Computed values

| compound | space group | theory | remark | result | measured |
|---|---|---|---|---|---|
| CsNaPtCl6 | P312, no. 149 | hybrid DFT (HSE06) | - | calculated Eg (direct) 3.67 eV; calculated Eg (with SOC) 3.52 eV; calculated smallest direct gap including spin–orbit coupling (SOC) 3.52 eV | - |
| Na3PdIn2O6 | C2/m | hybrid DFT (HSE06) | - | calculated Eg (direct) 2.12 eV | - |
| rubidium cadmium chloride (RbCdCl3) | Pnma, no. 62 | hybrid DFT (HSE06) | - | calculated Eg (direct) 5.24 eV; calculated Eg (with SOC) 5.11 eV | - |
| PrMoO4Cl | P21/c | DFT (r2SCAN) | 4f levels left out | calculated Eg (direct) 3.16 eV | - |
| Ca6GaN5 | P63/mcm, no. 193 | GW (G0W0@r2SCAN) | - | calculated Eg (direct) 2.03 eV; Z factor at the valence band edge 0.72; quasiparticle weight at the conduction band minimum 0.80; calculated Eg (with SOC) 1.77 eV; calculated smallest direct gap including spin–orbit coupling (SOC) 2.03 eV | - |
| MgCdSn2P4 | I-4 | hybrid DFT (HSE06) | - | calculated Eg (direct) 1.72 eV; calculated Eg (with SOC) 1.70 eV; calculated smallest direct gap including spin–orbit coupling (SOC) 1.70 eV | - |
| CsTaSiS5 | P-1, no. 2 | hybrid DFT (HSE06) | - | calculated Eg (direct) 1.65 eV; calculated Eg (with SOC) 1.64 eV; calculated smallest direct gap including spin–orbit coupling (SOC) 1.64 eV | - |
| Cs3Cu2I5 | Pnma | hybrid DFT (HSE06) | - | calculated Eg (direct) 3.86 eV; calculated Eg (with SOC) 3.68 eV; calculated smallest direct gap including spin–orbit coupling (SOC) 3.68 eV | optical gap 4.25 eV (as the lowest-energy peak, at 10 K, by photoluminescence excitation spectroscopy, on a single crystal), optical gap 4.1 eV (300 K, lowest peak of the photoluminescence excitation spectrum) |
| InAlF4 | P4/mmm, no. 123 | hybrid DFT (HSE06) | - | calculated Eg (direct) 4.14 eV; calculated Eg (with SOC) 3.90 eV | - |
| Cs2LaLuS4 | P-3m1, no. 164 | hybrid DFT (HSE06) | - | calculated Eg (direct) 3.49 eV; calculated Eg (with SOC) 3.05 eV | - |
| MoSI | F-43m, no. 216 | hybrid DFT (HSE06) | - | calculated Eg (direct) 1.89 eV; calculated Eg (with SOC) 1.66 eV; calculated smallest direct gap including spin–orbit coupling (SOC) 1.83 eV | - |
| Tl3Cu2HgF9 | P-3m1, no. 164 | hybrid DFT (HSE06) | - | calculated Eg (direct) 3.04 eV | - |
| C12H12N2O3 | P-1 | hybrid DFT (HSE06) | - | calculated Eg (direct) 2.66 eV; calculated Eg (with SOC) 2.60 eV | - |
| Ag3SnF7 | Cm, no. 8 | hybrid DFT (HSE06) | - | calculated Eg (direct) 2.94 eV; calculated Eg (with SOC) 2.77 eV; calculated smallest direct gap including spin–orbit coupling (SOC) 2.86 eV | - |
| SrYCuTe3 | Pnma, no. 62 | hybrid DFT (HSE06) | - | calculated Eg (direct) 1.25 eV; calculated Eg (with SOC) 0.99 eV; calculated smallest direct gap including spin–orbit coupling (SOC) 0.99 eV | - |
| Cs2PdBr4Cl2 | I4/mmm, no. 139 | hybrid DFT (HSE06) | - | calculated Eg (direct) 1.55 eV; calculated Eg (with SOC) 1.34 eV | - |
| C9H7NO2 | P21 | hybrid DFT (HSE06) | - | calculated Eg (direct) 3.67 eV; calculated Eg (with SOC) 3.67 eV | - |
| RbCdScSe3 | P21/m, no. 11 | hybrid DFT (HSE06) | - | calculated Eg (direct) 2.67 eV; calculated Eg (with SOC) 2.54 eV; calculated smallest direct gap including spin–orbit coupling (SOC) 2.54 eV | - |
| tungsten sulfoselenide (WSeS) | P-6m2, no. 187 | hybrid DFT (HSE06) | - | calculated Eg (direct) 1.26 eV; calculated Eg (with SOC) 0.96 eV; calculated smallest direct gap including spin–orbit coupling (SOC) 0.96 eV | WSeS (P3m1): optical gap 1.84 eV (film, 1 layer, photoluminescence band centre); WSeS (alloy, P63/mmc): optical gap 1.77 eV (1 layer, micro-photoluminescence peak) |
| TlBiMnCl6 | P-31c, no. 163 | hybrid DFT (HSE06) | - | calculated Eg (direct) 4.33 eV; calculated Eg (with SOC) 3.28 eV | - |
| MgCrSi2O6 | Pbca, no. 61 | hybrid DFT (HSE06) | - | calculated Eg (direct) 3.84 eV | - |
| Tm2Cu2O5 | Pna21, no. 33 | hybrid DFT (HSE06) | 4f levels left out | calculated Eg (direct) 3.65 eV | - |
| CaYInBr6 | P-31c, no. 163 | hybrid DFT (HSE06) | - | calculated Eg (direct) 3.95 eV; calculated Eg (with SOC) 3.72 eV | - |
| RbNaSn2As2 | P3m1, no. 156 | hybrid DFT (HSE06) | - | calculated Eg (direct) 0.81 eV; calculated Eg (with SOC) 0.76 eV; calculated smallest direct gap including spin–orbit coupling (SOC) 0.78 eV | - |
| CsB3O3F2(OH)2 | P21/c, no. 14 | hybrid DFT (HSE06) | - | calculated Eg (direct) 7.98 eV; calculated Eg (with SOC) 7.98 eV | - |
| Ba3Sc2O6 | I4/mmm, no. 139 | hybrid DFT (HSE06) | - | calculated Eg (direct) 3.42 eV; calculated Eg (with SOC) 3.42 eV | - |
| PbMgMn2F8 | Cmmm, no. 65 | r2SCAN+U | - | calculated Eg (direct) 4.08 eV; calculated Eg (with SOC) 3.69 eV | - |
| Cs2GaTiI6 | Immm | hybrid DFT (HSE06) | - | calculated Eg (direct) 2.02 eV; calculated Eg (with SOC) 1.92 eV | - |
| SiH4Se | Amm2 | hybrid DFT (HSE06) | - | calculated Eg (direct) 4.10 eV; calculated Eg (with SOC) 4.09 eV | - |
| C26H20N2O8 | P-1, no. 2 | hybrid DFT (HSE06) | - | calculated Eg (direct) 3.71 eV; calculated Eg (with SOC) 3.69 eV | - |
| C7H6Cl2N2O | P21/c | hybrid DFT (HSE06) | - | calculated Eg (direct) 5.00 eV; calculated Eg (with SOC) 4.97 eV | - |
| LiCrZrS4 | Imma, no. 74 | hybrid DFT (HSE06) | - | calculated Eg (direct) 1.91 eV | - |